First-principles data

N12 gives monoclinic PbCd₃Se₂S₂ (space group Cm) a cell volume per atom of 28 Å^3/atom.
rev-vdW-DF2 predicts that monoclinic LaH₂Cl (space group C2/m) has a cell volume per atom of 17 Å^3/atom.
DFT-PBEsol gives rhombohedral Ti₄CuAl₃ (space group R3m) a cell volume per atom of 16 Å^3/atom.
DFT-r2SCAN gives hexagonal AgF (space group P6₃/mmc) a cell volume per atom of 14 Å^3/atom. When AgF (Fm-3m) is measured, the volume is 14.89 Å³/atom (diffraction).
HISS predicts that triclinic Ag₃Hg₂In₃Te₂Se₆ (space group P1) has a cell volume per atom of 29 Å^3/atom.
DFT-PBEsol gives tetragonal SnCdHg₂Se₄ (space group I-42m) a cell volume per atom of 31 Å^3/atom.
DFT-PBEsol gives monoclinic RbSc₅Se₈ (space group C2/m) a cell volume per atom of 25 Å^3/atom.
DFT-HSE06 predicts that orthorhombic ScGa₂AlN₄ (space group Ama2) has a cell volume per atom of 12 Å^3/atom.
r²SCAN+SOC predicts that tetragonal TiPtPd₂ (space group P4/mmm) has a cell volume per atom of 15 Å^3/atom.
DFT-PBEsol predicts that Pb4SSe3 (space group C2/m) has a cell volume per atom of 28 Å^3/atom.
DFT-PBEsol predicts that orthorhombic SrCaRhAgN (space group Pmmm) has a cell volume per atom of 20 Å^3/atom.
PET-OMat-S+D3(BJ) (machine-learned potential) predicts that orthorhombic Na₂PtS₂ (space group Immm) has a cell volume per atom of 19 Å^3/atom.
DFT-PBEsol predicts that monoclinic Mg₆Zn₃HgS₂Te₈ (space group Cm) has a cell volume per atom of 30 Å^3/atom.
HSE03 predicts that trigonal Fe₉AlGa₂ (space group P-3m1) has a cell volume per atom of 13 Å^3/atom.
SevenNet-0 (machine-learned potential) predicts that tetragonal antiperovskite Cr₃NAs has a cell volume per atom of 11 Å^3/atom. As measured, Cr3NAs (I4/mcm) has a volume of 11.59 Å³/atom (diffraction).
DFT-r2SCAN gives L12 ZrPt₃ a cell volume per atom of 16 Å^3/atom. In the lab, ZrPt3 (Pm-3m) shows a volume of 15.88 Å³/atom (diffraction).
DFT (LDA) predicts that trigonal MnS₂ (space group P-3m1) has a cell volume per atom of 15 Å^3/atom. Experiment gives MnS2 (Pa-3) a volume of 18.76 Å³/atom (diffraction).
DFT-r2SCAN gives Ca2Pt2Sn (space group Immm) a cell volume per atom of 23 Å^3/atom.
DFT-HSE06 predicts that orthorhombic Ta₂Ti₃WRu₆ (space group Immm) has a cell volume per atom of 15 Å^3/atom.
DFT-HSE06 gives Ti2TaSi6 (space group C222) a cell volume per atom of 14 Å^3/atom.
EAM (force field) predicts that tetragonal FeNi₂ (space group I4₁/amd) has a cell volume per atom of 10 Å^3/atom.
MACE-MPA-0 (machine-learned potential) predicts that orthorhombic Cs₄Cu₃AgO₄ (space group Fmm2) has a cell volume per atom of 26 Å^3/atom.
DFT (LDA) gives trigonal TiNb₃S₈ (space group P-3m1) a cell volume per atom of 18 Å^3/atom.
DFT-PBEsol predicts that monoclinic LuScV₃O₈ (space group Cm) has a cell volume per atom of 11 Å^3/atom.